Simulation summary

At the DFT (PBEsol) level, Ba₃Ta₂CrO₉ (barium tantalum chromium oxide) in P3̄m1 (+1% strain applied along the [0001] axis) shows a volume of 13.0 Å³/atom. At the HISS level, the Sr-Ag compound Sr₅Ag in P4/mmm ((100) plane strained biaxially by -2%) shows a volume of 47.0 Å³/atom. At the MS1 level, Ag₃NbO₄ (silver niobium oxide) in I4̄2m shows a volume of 16.6 Å³/atom. According to DFT (PBEsol), Sc₂In₃AlN₆ (scandium indium aluminum nitride) in P3m1 has a volume of 11.4 Å³/atom. At the r2SCAN meta-GGA level, Sr2SnO4 in Cmce shows a volume of 14.9 Å³/atom. At the DFT-LDA level, molybdenum trioxide (MoO₃) in Cmcm ((100) plane strained biaxially by -0.8%) shows a volume of 11.7 Å³/atom. In the lab, unstrained MoO3 (Pnma) shows a volume of 12.69 Å³/atom (diffraction). At the DFT (PBEsol) level, the V-Cu-In compound VCuIn₂ in P4/mmm shows a volume of 16.5 Å³/atom. At the DFT (PBEsol) level, K3Ag2AuAs2 in C2/m (-1.2% biaxial strain in the (001) plane) shows a volume of 26.3 Å³/atom. According to MACE-MPA-0 (machine-learned potential), the Mn-Rh compound Mn₃Rh in P4̄m2 has a volume of 12.8 Å³/atom. At the SevenNet-l3i5 (machine-learned potential) level, the Zr-Cu-Fe-Ni compound Zr₈Cu₂FeNi in P422 shows a volume of 19.0 Å³/atom. According to MACE-MPA-0 (machine-learned potential), the Fe-Co-Sn compound FeCo₂Sn in P4/mmm ((001) plane strained biaxially by +0.8%) has a volume of 13.4 Å³/atom. At the HSE06 hybrid DFT level, the Y-Co-Ni-Ga compound YCo₂NiGa₄ in R3̄m (-0.5% strain applied along the [0001] axis) shows a volume of 14.8 Å³/atom.